DFT results

compound	space group	case	expt.	functional	remark	cell volume per atom [Å3/atom]
SnGe6Si	P3m1	at 1 GPa	-	N12	-	23
tetragonal Ga2AlN3	I-4m2	under 5 GPa	-	PET-OMAD-S (machine-learned potential)	-	11
orthorhombic SrMg2Ti2O7	Imm2	under 8 GPa	-	r²SCAN+rVV10	-	10
KHBr2	I4/mcm	-	-	r2SCAN	-	28
monoclinic Sc2NO	C2/m	-	-	MACE-MPA-0 (machine-learned potential)	-	11
wolframite InTaO4	-	-	volume 11.98 Å³/atom (diffraction)	PET-OMat-S (machine-learned potential)	-	13
orthorhombic BaCaNb2B8	Immm	-	-	r²SCAN+SOC	-	11
orthorhombic Pd2B	Pnnm	+1% uniaxial deformation along [001]	unstrained Pd2B (Pnnm): volume 12.47 Å³/atom (diffraction)	HSEsol	-	12
monoclinic BiSeBr	P21/m	-	-	LDA	-	30
monoclinic PbSn2Te2Se	C2	-	-	r2SCAN	doubtful: the cells may differ in a second way, such as a distortion that only some of them made, so their differences needn't come from the stated change	32
Tl2ZrCl4Br2	C2/m	-	-	r2SCAN	-	30
rhombohedral CaCu4P2	R-3m	(0001)-plane biaxial strain: +0.5%	-	PBEsol	-	14
Zr8CuRuRh2	I4/mmm	-	-	HSE06	-	19
cubic FrCsTiCl6	F-43m	-	-	PET-MAD-S 1.6 (machine-learned potential)	-	30
tetragonal In2CS	P-4m2	-	-	r2SCAN	-	21
orthorhombic ScCuSi	Cmcm	-	-	PET-OMat-S (machine-learned potential)	-	16
Al5P4As	I-4m2	-	-	PBEsol	-	21
SOCl2	P21/m	-	-	r²SCAN+D3(BJ)-ATM	-	25
orthorhombic TiIr	Cmmm	(001)-plane biaxial strain: -1.5%	unstrained TiIr (P4/mmm): volume 14.74 Å³/atom (diffraction)	PBEsol	-	14
triclinic WSCl4	P-1	under 2 GPa	WSCl4 (P-1) at ambient pressure: volume 26.27 Å³/atom (diffraction)	r²SCAN+D3(BJ)	-	23
monoclinic CuAg3O2	C2/m	-	-	HSE06	-	15
cubic Na2Rh	Fm-3m	under 4 GPa	-	LDA	-	20
tetragonal WMoSn	I4/mmm	-	-	SevenNet-0 (machine-learned potential)	doubtful: it relaxed to a cell whose proportions differ from the given one's by over 8%	20
Pt5S3Se5Te2	P3m1	at 6 GPa	-	HSE06+D3(BJ)	-	18
trigonal Ga3Al2BAs6	P3m1	(0001)-plane biaxial strain: +0.8%	-	PBEsol	-	21
tetragonal OsO4	I-42m	under 4 GPa	OsO4 (C2) at ambient pressure: volume 16.43 Å³/atom (diffraction)	rVV10	-	13
monoclinic ScBi3Se4Te2	Cm	-	-	PET-OMAD-S+D3(BJ) (machine-learned potential)	-	27
tetragonal HfPt	P4/nmm	-	HfPt (Pm-3m): volume 16.85 Å³/atom (diffraction)	HISS	-	19
hexagonal Mg3AlB8	P6/mmm	-	-	r²SCAN+rVV10	-	9
rhombohedral MgBe2Zn2Se5	R3m	-	-	PBEsol	-	21
Mg6GeO8	Fm-3m	-1.5% biaxial strain in the (001) plane	-	PET-OMAD-S (machine-learned potential)	-	10
tetragonal TaNb3W2Mo2	I4mm	-	-	MACE-MPA-0 (machine-learned potential)	-	17